Calculated properties

Compound	Space group	Case	Theory	Remark	Result	lab value
C6NbTa2Ti2V	Amm2, #38	-3% uniaxial deformation along [001]	CHGNet 0.3.0 (machine-learned potential)	-	volume 10.6 Å³/atom	-
IrMoPtW	Pmm2, #25	-	GGA-PBE	-	density of states within about 0.2 eV of the Fermi level 0.518 states/eV per atom; mean Fermi velocity 5.229 10⁵ m/s	-
NiPdPt2Si4	Pm, #6	at a pressure of 2 GPa	PET-MAD-S 1.6 (machine-learned potential)	-	volume 14.1 Å³/atom	-
Ge2S3Se	P3m1, #156	-	MACE-MPA-0+D3(BJ) (machine-learned potential)	without LO-TO splitting	highest zone-center phonon 343 cm-1	-
AuPt	Fd-3m, #227	-	rSCAN	-	density of states within about 0.4 eV of the Fermi level 0.572 states/eV per atom	-
CGa4	R-3m, #166	(0001) in-plane biaxial strain of +1%	MACE-MPA-0 (machine-learned potential)	-	energy relative to the unstrained cell 0.683 meV/atom; mean in-plane stress, positive in tension 0.560 GPa	-
Al4As3Sb	Cm, #8	-	r2SCAN+rVV10	doubtful: it includes the strain energy of another functional's geometry	formation energy -0.48 eV/atom	-
HfO8Sn2Ti	P3m1, #156	-	GGA-PBEsol	-	volume 28.3 Å³/atom	-
tetrarooseveltite (AsBiO4)	-	+2% equibiaxial strain in (001), other strain components zero	AM05	-	electron effective mass 0.54 m_e	-
AsBiGaIn	Pmm2, #25	-	GGA-PBEsol	-	density 6.521 g/cm³; mean distance to the nearest neighbour 2.612 Å; lattice constant a 4.323 Å; lattice constant b 4.400 Å; lattice constant c 6.271 Å; mean distance from the Bi site to its 4 nearest neighbours 2.780 Å	-
HfTaSe4	-	sheet, +2% uniaxial strain in its plane, at right angles to a shortest lattice vector	r²SCAN	-	density of states within about 0.2 eV of the Fermi level 0.364 states/eV per atom	-
Mg2CdZn2O5	Imm2	-	vdW-DF-C09	-	formation energy -2.00 eV/atom	-
Ag2O2Pb	C2/c, #15	-	LAK	-	theoretical smallest direct gap 2.045 eV	-
YAl5N6	P2/m	-	GGA-PBEsol	-	mean distance from the Al site to its 6 nearest neighbours 2.083 Å	-
CaNi2B2	Fddd	-	GGA-PBE	-	largest spin moment on one atom 0.000 μB	-
Pb2MoO5	C2/m	-	MS2	-	theoretical band gap 2.82 eV	band gap = 4.25 eV (single crystal, optical absorption edge)
Au2CuSn3	C2/m, #12	-	SCAN	doubtful: it includes the strain energy of another functional's geometry	formation energy -0.15 eV/atom	-
Ca2Cl2CuO2	I4/mmm, #139	-	TPSS	doubtful: it includes the strain energy of another functional's geometry	formation energy -2.10 eV/atom	-
In3N8Sc5	Pmm2, #25	+2.4% strain along [010], no Poisson relaxation	GGA-PBE	doubtful	hole mass (harmonic mean over directions) 0.613 m_e	-
CuNb	R-3m, #166	-	GGA-PBEsol	-	volume 15.0 Å³/atom	-
HfGeO4	Cmmm	-	DFT-LDA	-	electron effective mass 0.34 m_e	-
HgSeSnTe	Pmm2, #25	-2% uniaxial deformation along [001]	GGA-PBEsol	-	density of states within about 0.2 eV of the Fermi level 0.225 states/eV per atom; mean Fermi velocity 7.066 10⁵ m/s; energy relative to the unstrained cell 1.082 meV/atom; uniaxial stress, positive in tension -0.704 GPa	-
HfMo3N6Ti2	P3m1, #156	-	r²SCAN	-	theoretical band gap 0.00 eV	-
Be2S4SeZn3	R3m, #160	-	r²SCAN	-	electron effective mass 0.43 m_e	-